Simulation summary

crystal, space group, system, theory, remark, result, observed
RbSr3ZnPAs2, Pmm2, -, HSE06, -, E_f -0.7 eV atom⁻¹, -
Sc2YAl2N5, R3m, "+3% biaxial strain in (0001), no Poisson relaxation", HISS, -, softest optical mode frequency at q = 0 (negative if unstable) 60.93 cm⁻¹, -
LaAg3Al2, Cmmm, -, AM05, -, E_f -0.4 eV atom⁻¹, -
2H-ScCuO2, -, at 2.5 GPa, r2SCAN, -, V/N 13 Å^3/atom, "ScCuO2 (P63/mmc) at ambient pressure: volume = 12.78 Å³/atom (11 K, diffraction)"
Zn2Si2PAs3, C2, -, LDA, -, calculated lowest direct band-gap energy E_dir 0.983 eV, -
RaAl2Br6, R3, -, rVV10, -, arithmetic mean of the Voigt and Reuss shear moduli 3.20 GPa; Hill-averaged Young's modulus 8.75 GPa; C11 16.02 GPa; C12 9.33 GPa; C13 6.54 GPa, -
Zn3SSe2, P3m1, -, HSE06, -, calculated VBM–CBM gap 2.5 eV, -
Sr4SbBiO, I4mm, on the lattice of Ba4SbBiO, r2SCAN, -, softest optical mode frequency at q = 0 (negative if unstable) 42.40 cm⁻¹, -
CsRbNiO2, Cmcm, -, BEEF-vdW, -, magnetic moment per atom 0.4 μB per atom, -
Cd5HgSe2Te4, C2, -, PET-MAD-S 1.6+D3(BJ) (machine-learned potential), -, isotropic aggregate VS 1.444 km s⁻¹; Debye temperature from elastic constants 151.7 K, -
Na2LiN9, C2/m, -, HISS, -, calculated VBM–CBM gap 5.7 eV, -
Ru2Co2PtNi, P4/mmm, -, r2SCAN+rVV10, -, magnetic moment per atom 1.0 μB per atom, -
Ca3ZnO4, Cmmm, -0.8% strain applied along the [001] axis, r2SCAN, -, longest Zn bond length in the first coordination shell 2.369 Å; avg. transverse strain εT 0.288 %, -
Zr2GeSi2, C2/c, -, PET-OMat-S (machine-learned potential), without LO-TO splitting, highest-frequency Γ mode without LO–TO splitting 325 cm⁻¹, -
MnPd2Ga, Fm-3m, -, LDA, -, magnetic moment per atom 1.0 μB per atom, -
Hf6Mn3NiIr2, Immm, -, MACE-MPA-0 (machine-learned potential), -, V/N 16 Å^3/atom, -